First-principles data

formula & symmetry & system & lab value & theory & result \\
\hline
Cd4ZnTe5 & I-4 & (121) surface & - & r2SCAN+rVV10 & specific surface energy 0.50 J m⁻² \\
AgZnGaTe₃ & I4̄2d & - & - & HSE & computed smallest direct gap 1.38 eV \\
NbPdGe & Pnma & - & - & r²SCAN & formation energy -0.52 eV/atom \\
NaAg₃HfS₄ & P4̄3m & - & - & HSE & volume 25.9 A^3/atom \\
TlSe-type TlInTe₂ & - & - & volume = 32.28 Å³/atom (diffraction) & r2SCAN+rVV10 & volume 33.0 A^3/atom \\
CsCuHfSe₃ & Cmcm & - & - & r2SCAN+rVV10 & ρ 6.50 g/cm³; energy above the convex hull of competing phases -27 meV per atom; cohesive energy (E_coh) 4.60 eV/atom \\
Hf₆MnRu₅ & Immm & - & - & r²SCAN & volume 16.6 A^3/atom \\
Ga₇AlAs₈ & F4̄3m & start: r²SCAN & - & GW (G0W0 from r2SCAN) & computed Eg 1.55 eV \\
wurtz-stannite Ag₂CdSiS₄ & - & - & - & HSE & volume 22.5 A^3/atom \\
Mg9Si5 & P63/m & - & - & r²SCAN & ρ 2.20 g/cm³; energy above the convex hull of competing phases 70 meV per atom; cohesive energy (E_coh) 2.89 eV/atom \\
Hf5N2 & C2/c & (100) surface & - & RPA, on RPBE's structures & ΔE_ads of CO at the RPA level -2.11 eV \\
KAuI₃ & P2₁/c & - & - & HSE & computed smallest direct gap 0.87 eV; computed band-gap energy (incl. SOC) 0.69 eV \\
Sr4BiAsO & I4mm & gap: HSE06, wavelength: 589, thickness: 500 & - & an independent-particle absorption spectrum with spin-orbit coupling (r2SCAN, with HSE06's shift) & computed optical absorption edge minus bandgap (with SOC) 0.11 eV; refractive index n at 589 nm (with SOC) 3.20; birefringence Δn at 589 nm including spin-orbit coupling 0.016 \\
Gd3YO6 & R-3 & (21-34) surface & - & r2SCAN+rVV10 & specific surface energy 1.41 J m⁻² \\
PrNiSi₂(131) surface & Cmcm & non-spin-polarized & - & GGA-PBEsol & specific surface energy 1.48 J m⁻² \\
Ca₂NbO₄Cl & Pbcm & - & - & r²SCAN & volume 16.6 A^3/atom \\